rMS-RPBEl run on ordered TiSe1.5Te0.5 in P-6m2, hexagonal (remark: doubtful: it includes the strain energy of another functional's geometry) finished: enthalpy of formation = -0.86 eV per atom
r²SCAN run on YAlO3 in R-3c finished: calculated density = 5.391 g/cc, avg. NN distance rNN = 1.959 Å, a-axis length = 5.260 Å, unit cell dimension c = 12.64 Å, ⟨dNN⟩ (Y site, 6-fold coordination) = 2.434 Å; vs measured: YAlO3 (orthorhombic, Pnma): density = 5.35 g/cm³ (single crystal, undoped)
HSE run on BaSrCa2Bi2O in I4mm, tetragonal finished: cell volume per atom = 30.3 Å^3/atom
PET-OMat-S (machine-learned potential) run on ordered CdS0.5Te0.5 in Pmn21, orthorhombic, at 1.5 GPa finished: lowest Γ-point phonon frequency excluding acoustic modes (imaginary reported as negative) = 30.13 cm⁻¹
GGA-PBEsol run on lanthanum tantalate in Cmc21, orthorhombic, +2% uniaxial strain along [010], other dimensions held finished: static relative permittivity = 47.6; vs measured: unstrained LaTaO4 (monoclinic P21/c): static permittivity = 21.2 (ceramic, 300 K, infrared reflectivity fit)
GGA-PBEsol run on BaCaBO3F in P-6, hexagonal finished: Debye temperature from elastic wave velocities = 375.2 K
LAK run on TiTa5Pt2 in P-4m2, tetragonal finished: enthalpy of formation = -0.53 eV per atom
r²SCAN run on ordered In0.5Ga0.5As0.75P0.25 in R3m, rhombohedral (remark: doubtful: the gap is so narrow that the bands may be crossed or inverted) finished: calculated band gap = 0.05 eV
GGA-PBEsol run on CdSiN2 in I-42d, tetragonal finished: calculated smallest direct gap = 2.273 eV
GGA-PBEsol run on TaNi2Al in P4/mmm, tetragonal finished: bulk modulus = 200 GPa
SevenNet-l3i5 (machine-learned potential) run on CdHe2HfF6 in Fm-3m, cubic (remark: without LO-TO splitting) finished: highest phonon wavenumber at q = 0 (without LO–TO splitting) = 616 cm⁻¹
DD-PBE0 run on SiS2 in P42/nmc finished: calculated smallest direct gap = 3.275 eV
PET-OMAD-S (machine-learned potential) run on ordered In0.8Al0.2P0.2Sb0.8 in R3m, rhombohedral finished: enthalpy of formation = -0.08 eV per atom
PET-OMAD-S+D3(BJ) (machine-learned potential) run on 1T-hafnium disulfide in P-3m1, trigonal finished: cell volume per atom = 20.3 Å^3/atom
GGA-PBEsol run on yttrium antimonide in P63/mmc, hexagonal finished: calculated density = 6.168 g/cc, avg. NN distance rNN = 3.056 Å, a-axis length = 4.455 Å, unit cell dimension c = 6.600 Å, ⟨dNN⟩ (Y site, 6-fold coordination) = 3.056 Å; vs measured: YSb (Fm-3m): density = 5.97 g/cm³ (298 K)
SevenNet-0 (machine-learned potential) run on HfRu2Si2 in I4/mmm, tetragonal finished: bulk modulus = 166 GPa